r2SCAN+rVV10 gives foordite tin niobate a volume of 12.8 Å³ per atom. Measurements on it find a volume of 12.87 Å³/atom (diffraction).
PBEsol+D3(BJ) gives SrSbO3 (C2/m) a volume of 14.0 Å³ per atom.
DFT-r2SCAN gives Sc<sub>2</sub>V<sub>2</sub>AsP<sub>3</sub>O<sub>16</sub> (No. 8) (AFM, alternating (001) planes) a volume of 11.5 Å³ per atom.
DFT-r2SCAN predicts that Nb<sub>3</sub>CoNi<sub>2</sub>Si<sub>3</sub> (No. 156) ((0001)-plane biaxial strain: +0.5%) has a volume of 15.0 Å³ per atom.
DFT-PBEsol predicts that YNiSn<sub>2</sub> (No. 63) has a volume of 21.4 Å³ per atom.
DFT-PBEsol predicts that CaAsP2 (P-1) (remark: doubtful: it relaxed to a cell whose proportions differ from the given one's by over 8%) has a volume of 20.8 Å³ per atom.
PET-OMat-S (machine-learned potential) gives CrB-type manganese monoboride a volume of 8.3 Å³ per atom. Experiment gives MnB (Pnma) a volume of 8.59 Å³/atom (300 K, diffraction).
DFT-PBEsol gives Ni<sub>3</sub>Cu<sub>5</sub> (No. 99) a volume of 11.0 Å³ per atom.
HSE06+D3 gives C<sub>6</sub>H<sub>6</sub>INO (No. 4) a volume of 11.7 Å³ per atom.
r2SCAN+SOC gives Nb<sub>2</sub>V<sub>3</sub>Mo (No. 166) ((0001)-plane biaxial strain: -2%) a volume of 15.3 Å³ per atom.
SevenNet-0 (machine-learned potential) gives Sr<sub>2</sub>Ti<sub>2</sub>As<sub>2</sub>OF<sub>2</sub> (No. 139) a volume of 18.3 Å³ per atom.
rigid-ion Morse (force field) gives Sn2GeSiO8 (I-4) a volume of 10.5 Å³ per atom.